Computed values

Task: estimate the hybrid DFT (HSE06) result for In$_{2}$BP$_{3}$O$_{12}$ [P6$_{3}$/m, hexagonal].
Answer: lattice parameter a 8.255 Å and c lattice constant 7.818 Å
Experimentally, it has a = 8.17, c = 7.737 Å (293 K, diffraction).

Q: What does AM05 give for Tl2Te3 [Cc]?
A: The lattice parameter a is 11.867 Å, the b-axis length is 6.695 Å, the c lattice constant is 10.187 Å and the β is 121.57 degrees.

Q: What does AM05 give for rhombohedral LiNO3 [R-3c, #167]?
A: The lattice parameter a is 4.734 Å and the c lattice constant is 15.284 Å.
In experiments on it, a = 4.692, c = 15.215 Å (single crystal, single-crystal X-ray diffraction).

Q: What does PBE+D3 give for epsilon-Cu$_{3}$Sn [Cmcm, orthorhombic]?
A: The lattice parameter a is 5.447 Å, the b-axis length is 47.596 Å and the c lattice constant is 4.268 Å.
When it is measured, a = 5.52, b = 47.79, c = 4.333 Å (293 K, diffraction, on the paper's own axes).